Calculated properties

rock-salt TiC in Fm-3m
functional: DFT (r2SCAN)
Poisson's ratio (Hill average): 0.205
longitudinal speed of sound in a polycrystal: 10.31 km/s
transverse speed of sound in a polycrystal: 6.282 km/s
elastic Debye temperature: 954.6 K
lab value: Poisson's ratio = 0.19 (ceramic, 298 K, hot-pressed, pulse echo overlap), longitudinal speed of sound = 10.12 km/s (ceramic, ultrasonic pulse-echo), transverse speed of sound = 6.1 km/s (ceramic, 96% dense, pulse-echo ultrasonic), Debye temperature = 935 K (single crystal, 295 K, from elastic constants, ultrasonic coherent pulse/cw velocities along [110])

diamond cubic Si in Fd-3m
functional: DFT-PBE
Poisson's ratio (Hill average): 0.215
Vickers hardness (empirical estimate): 9.464 GPa
longitudinal speed of sound in a polycrystal: 8.695 km/s
transverse speed of sound in a polycrystal: 5.242 km/s
elastic Debye temperature: 631.1 K
lab value: Poisson's ratio = 0.223, Knoop hardness = 1150 kgf/mm² (cubic, 298 K), longitudinal speed of sound = 8430 m/s, transverse speed of sound = 5.84 km/s (approximate), Debye temperature = 650 K (diamond)

LuIn3 in Pm-3m, cubic
functional: DFT-PBE
Poisson's ratio (Hill average): 0.312
longitudinal speed of sound in a polycrystal: 3.135 km/s
transverse speed of sound in a polycrystal: 1.639 km/s
elastic Debye temperature: 187.8 K
lab value: Debye temperature = 151 K (AuCu3 type, single crystal, Bloch-Grüneisen fit to resistivity)

zinc blende AlP in F-43m, cubic
functional: DFT (LDA)
Poisson's ratio (Hill average): 0.265
Vickers hardness (empirical estimate): 7.452 GPa
longitudinal speed of sound in a polycrystal: 8.014 km/s
transverse speed of sound in a polycrystal: 4.529 km/s
elastic Debye temperature: 552.5 K
lab value: Vickers hardness = 9.4 GPa (zincblende), Debye temperature = 687 K (300 K)

MgZnO2 in P3m1, trigonal
functional: DFT-PBE
remark: doubtful
Poisson's ratio (Hill average): 0.338
longitudinal speed of sound in a polycrystal: 6.641 km/s

AlN in Fm-3m
functional: DFT-PBEsol
Poisson's ratio (Hill average): 0.166
longitudinal speed of sound in a polycrystal: 11.80 km/s
transverse speed of sound in a polycrystal: 7.466 km/s
elastic Debye temperature: 1206 K
lab value: AlN (P63mc): Poisson's ratio = 0.237 (isotropic average of measured elastic constants), transverse speed of sound = 6360 m/s, Debye temperature = 967 K (from elastic constants, from the measured elastic constants of Gerlich); AlN (wurtzite, P63mc): longitudinal speed of sound = 11354 m/s

periclase (MgO)
functional: LAK
Poisson's ratio (Hill average): 0.182
longitudinal speed of sound in a polycrystal: 9.937 km/s
transverse speed of sound in a polycrystal: 6.197 km/s
elastic Debye temperature: 967.5 K
lab value: Poisson's ratio = 0.175, longitudinal speed of sound = 9.7 km/s (periclase, 298 K, VRH aggregate from single-crystal moduli), transverse speed of sound = 6.039 km/s (rock salt, 293 K, Hill average of single-crystal constants, resonance), Debye temperature = 950 K (from elastic constants, approximate value)

LaPb3 in Pm-3m, cubic, on the lattice of LaIn3
functional: DFT-PBEsol
Poisson's ratio (Hill average): 0.316
longitudinal speed of sound in a polycrystal: 3.401 km/s
transverse speed of sound in a polycrystal: 1.765 km/s
elastic Debye temperature: 198.4 K

NaCl-type SrO
functional: r²SCAN+D3(BJ)
Poisson's ratio (Hill average): 0.237
longitudinal speed of sound in a polycrystal: 5.949 km/s
transverse speed of sound in a polycrystal: 3.492 km/s
elastic Debye temperature: 447.7 K
lab value: Poisson's ratio = 0.235 (isotropic average of measured elastic constants), longitudinal speed of sound = 5.674 km/s (rock salt, single crystal, 300 K, Hill average from single-crystal constants, ultrasonic pulse), transverse speed of sound = 3.43 km/s (rock salt, single crystal, 300 K, Hill average from single-crystal constants, ultrasonic pulse), Debye temperature = 438.1 K (rock salt, 298 K, from elastic constants, Hill average of single-crystal elastic constants, ultrasonic pulse)

B1 YN
functional: r²SCAN+rVV10
Poisson's ratio (Hill average): 0.198
longitudinal speed of sound in a polycrystal: 7.702 km/s
transverse speed of sound in a polycrystal: 4.727 km/s
elastic Debye temperature: 635.6 K

bcc In
functional: PW91
Poisson's ratio (Hill average): 0.463
lab value: In (A6 (tetragonal), I4/mmm): Poisson's ratio = 0.455

GaAlPBi in Pmm2, orthorhombic
functional: DFT-PBE
remark: doubtful
Poisson's ratio (Hill average): 0.264

Pb4C3Ge in P-43m, cubic
functional: DFT (LDA)
Poisson's ratio (Hill average): 0.298
longitudinal speed of sound in a polycrystal: 3.682 km/s
transverse speed of sound in a polycrystal: 1.974 km/s
elastic Debye temperature: 238.7 K

TiSiO4 in F-43m, cubic
functional: DFT-PBEsol
Poisson's ratio (Hill average): 0.397
longitudinal speed of sound in a polycrystal: 8.937 km/s
transverse speed of sound in a polycrystal: 3.695 km/s
elastic Debye temperature: 454.1 K

elpasolite Cs2NaLaCl6 in Fm-3m, cubic
functional: RPBE
Poisson's ratio (Hill average): 0.294
longitudinal speed of sound in a polycrystal: 3.179 km/s
transverse speed of sound in a polycrystal: 1.716 km/s
elastic Debye temperature: 172.2 K

Cs2SnBr6 in Fm-3m, on the lattice of Cs2SnI6
functional: DFT-PBE
Poisson's ratio (Hill average): 0.292
longitudinal speed of sound in a polycrystal: 1.169 km/s
transverse speed of sound in a polycrystal: 0.634 km/s
elastic Debye temperature: 58.36 K

HfO2 in Fm-3m, cubic, on the lattice of CeO2
functional: DFT (LDA)
Poisson's ratio (Hill average): 0.261
lab value: unstrained HfO2 (phase not stated): Poisson's ratio = 0.25 (bulk value)

zinc-blende CdS in F-43m
functional: DFT-PBE
Poisson's ratio (Hill average): 0.354
longitudinal speed of sound in a polycrystal: 4.086 km/s
transverse speed of sound in a polycrystal: 1.943 km/s
elastic Debye temperature: 219.3 K
lab value: CdS (P63mc): Poisson's ratio = 0.38; CdS (wurtzite, P63mc): longitudinal speed of sound = 4.24 km/s, transverse speed of sound = 1.84 km/s, Debye temperature = 219 K (0 K)

SnTiO3 in Pm-3m, cubic, on the lattice of SnZrO3
functional: PBE+U
Poisson's ratio (Hill average): 0.240
longitudinal speed of sound in a polycrystal: 5.531 km/s
transverse speed of sound in a polycrystal: 3.236 km/s
elastic Debye temperature: 437.8 K

Si3C5 in P-43m
functional: DFT-PBE
Poisson's ratio (Hill average): 0.151
Vickers hardness (empirical estimate): 32.73 GPa
longitudinal speed of sound in a polycrystal: 12.78 km/s
transverse speed of sound in a polycrystal: 8.192 km/s
elastic Debye temperature: 1275 K

Cs2HfCl6 in Fm-3m, cubic
functional: DFT-PBE
Poisson's ratio (Hill average): 0.283
longitudinal speed of sound in a polycrystal: 1.976 km/s
transverse speed of sound in a polycrystal: 1.087 km/s
elastic Debye temperature: 110.7 K

GeZrO3 in Pm-3m, cubic
functional: DFT-PBE
Poisson's ratio (Hill average): 0.313
longitudinal speed of sound in a polycrystal: 7.095 km/s
transverse speed of sound in a polycrystal: 3.702 km/s
elastic Debye temperature: 509.1 K

ZB GaAs
functional: DFT-PBEsol
Poisson's ratio (Hill average): 0.243
Vickers hardness (empirical estimate): 6.502 GPa
longitudinal speed of sound in a polycrystal: 4.892 km/s
transverse speed of sound in a polycrystal: 2.851 km/s
elastic Debye temperature: 332.7 K
lab value: Poisson's ratio = 0.24, Knoop hardness = 7.5 GPa, longitudinal speed of sound = 5.12 km/s, transverse speed of sound = 3.35 km/s (single crystal, 300 K, piezoelectrically active shear mode), Debye temperature = 344 K (0 K)

BaHF in F-43m, cubic
functional: DFT-PBEsol
Poisson's ratio (Hill average): 0.281
longitudinal speed of sound in a polycrystal: 4.192 km/s
transverse speed of sound in a polycrystal: 2.315 km/s
elastic Debye temperature: 283.3 K

rock salt ScN in Fm-3m, cubic
functional: DFT (LDA)
Poisson's ratio (Hill average): 0.193
longitudinal speed of sound in a polycrystal: 10.15 km/s
transverse speed of sound in a polycrystal: 6.258 km/s
elastic Debye temperature: 928.3 K
lab value: Debye temperature = 721 K

LaIn3 in Pm-3m, cubic
functional: DFT-PBE
Poisson's ratio (Hill average): 0.265
longitudinal speed of sound in a polycrystal: 3.457 km/s
transverse speed of sound in a polycrystal: 1.954 km/s
elastic Debye temperature: 214.2 K
lab value: Debye temperature = 194 K (calorimetric, specific heat at 1.5-4.2 K)

fluorite ZrO2
functional: DFT (LDA)
Poisson's ratio (Hill average): 0.311
longitudinal speed of sound in a polycrystal: 8.147 km/s
transverse speed of sound in a polycrystal: 4.269 km/s
elastic Debye temperature: 646.6 K
lab value: Poisson's ratio = 0.31 (cubic, 298 K); ZrO2 (phase not stated): longitudinal speed of sound = 7.02 km/s (ceramic, sample density 5.70 g/cm3), transverse speed of sound = 3660 m/s, or 3.66 km/s (ceramic, sample density 5.70 g/cm3)

fluorite-type SrCl2
functional: PW91
Poisson's ratio (Hill average): 0.330
longitudinal speed of sound in a polycrystal: 4.271 km/s
transverse speed of sound in a polycrystal: 2.150 km/s
elastic Debye temperature: 233.3 K
lab value: Poisson's ratio = 0.292, longitudinal speed of sound = 4.307 km/s (fluorite, 300 K, Hill average from single-crystal constants, resonance), transverse speed of sound = 2.168 km/s (fluorite, single crystal, 300 K, isotropic Hill average from single-crystal elastic constants, ultrasonic pulse), Debye temperature = 235.7 K (fluorite, 300 K, from elastic constants, from Hill average velocities, pulse ultrasonic elastic constants)

YGa3 in Pm-3m, cubic, on the lattice of YAl3
functional: optB88-vdW
Poisson's ratio (Hill average): 0.276
longitudinal speed of sound in a polycrystal: 4.292 km/s
transverse speed of sound in a polycrystal: 2.387 km/s
elastic Debye temperature: 294.4 K

ZrIn3 in Pm-3m
functional: r²SCAN+rVV10
Poisson's ratio (Hill average): 0.383
longitudinal speed of sound in a polycrystal: 3.730 km/s
transverse speed of sound in a polycrystal: 1.627 km/s
elastic Debye temperature: 194.8 K

Ni3Si in Pm-3m
functional: DFT (r2SCAN)
Poisson's ratio (Hill average): 0.288
longitudinal speed of sound in a polycrystal: 6.949 km/s
transverse speed of sound in a polycrystal: 3.795 km/s
elastic Debye temperature: 577.0 K

inverse perovskite LiSrH3
functional: DFT-PBEsol
Poisson's ratio (Hill average): 0.104
longitudinal speed of sound in a polycrystal: 6.084 km/s
transverse speed of sound in a polycrystal: 4.046 km/s
elastic Debye temperature: 598.1 K